r2SCAN+U run on AgCuVO4 (Pnma) finished: cell volume per atom = 12.0 Å³/atom
r2SCAN+rVV10 run on RbMgBr3 (P63/mmc) finished: cell volume per atom = 30.4 Å³/atom
r2SCAN+U run on CdNiPt2O6 (Cmmm) finished: cell volume per atom = 11.2 Å³/atom
r2SCAN+U run on MnGeO4 (I41md) finished: cell volume per atom = 9.3 Å³/atom
r²SCAN run on HfGeTe (P4/nmm) finished: cell volume per atom = 21.5 Å³/atom; vs experiment: volume 21.22 Å³/atom (diffraction)
r²SCAN run on Bi3ScO6 (P21/c) finished: cell volume per atom = 14.6 Å³/atom
r²SCAN run on Ti4V2N3S3 (C2/c) finished: cell volume per atom = 12.0 Å³/atom
r²SCAN run on NbNiRuPt (Pmmm) finished: cell volume per atom = 14.1 Å³/atom
r2SCAN+rVV10 run on Rb(H2Se)(SeH) (Cmc21) finished: cell volume per atom = 22.1 Å³/atom
r²SCAN run on Ti2Cu4Zn3 (P-3m1) finished: cell volume per atom = 13.2 Å³/atom
r2SCAN+U+rVV10 run on Rb2PbNiBr6 (Fm-3m) finished: cell volume per atom = 32.8 Å³/atom
r²SCAN run on Ca2RhPdSn4 (Amm2) finished: cell volume per atom = 22.7 Å³/atom
r2SCAN+rVV10 run on C13H11CuN3O2S (P-1) finished: cell volume per atom = 9.9 Å³/atom
r2SCAN+rVV10 run on Ba2InSbS5 (Cmc21) finished: cell volume per atom = 26.8 Å³/atom
r2SCAN+rVV10 run on RbAgZrCl6 (P-31c) finished: cell volume per atom = 30.8 Å³/atom
r²SCAN run on Ta5Mn4Co (P4/mmm) finished: cell volume per atom = 14.2 Å³/atom